Calculated properties

At the r²SCAN+rVV10 level, SnReSe4 in C2/m shows a mean atomic volume of 24 Å³ per atom.

At the PET-MAD-S 1.6 (machine-learned potential) level, Nb2ZrTaW4Si4 in Amm2 shows a lowest zone-center optical phonon frequency (negative if imaginary) of 84.13 cm^-1.

According to DFT (PBEsol), Ca2FeO3Cl in P4/nmm (+2% biaxial strain in the (001) plane) has a computed bandgap energy of 0.0 eV. In experiments on unstrained Ca2FeO3Cl (P4/nmm), the optical gap is 2.19 eV (from a direct-gap Tauc fit, at an unstated temperature, by optical absorption).

According to SevenNet-l3i5+D3(BJ) (machine-learned potential), C16H22Br6F2Sb2Sn in P-1 (remark: without LO-TO splitting) has a highest Γ-point phonon frequency of 3130 cm^-1.

According to DFT (PBEsol), BaZrPd2Sb2 in P-3m1 (+3% biaxial strain in the (0001) plane) has a mean atomic volume of 25 Å³ per atom.

According to GAM, MgTl2CdF6 in P4/mmm (at 3 GPa) has a mean atomic volume of 16 Å³ per atom.

At the DFT (PBEsol) level, SrPbTeO6 in P312 shows a lowest zone-center optical phonon frequency (negative if imaginary) of 86.41 cm^-1, an ε∞ (isotropic average) of 3.946 and an orientationally averaged refractive index in the long-wavelength limit of 1.986.

According to r2SCAN meta-GGA, SrLa2HfO6 in R-3 has a mean atomic volume of 16 Å³ per atom.